Crystal  Space group  Method  Calculated E_gap [eV]  measured
In2ZrBr6  #128  HSE06  2.9  -
zirconium dichloride  #166  DD-r2SCANH with spin-orbit coupling  1.5  -
YBi2O4Cl  #123  HSE06  2.4  band gap = 2.5 eV (powder, diffuse reflectance)
SrGaGeH  #156  r²SCAN  0.9  -
KAuH2  #166  HSE06  4.0  -
BaCaMg2Si2  #129  PBE  0.0  -
barium phosphide  #167  HSE06  1.5  -
zirconium silicon selenide  #129  HSE06  0.0  -